Simulation summary

orthorhombic perovskite SmFeO3 by PBEsol → formation energy -2.45 eV per atom [experimental value: formation enthalpy -1367 kJ/mol (compiled experimental thermochemistry)]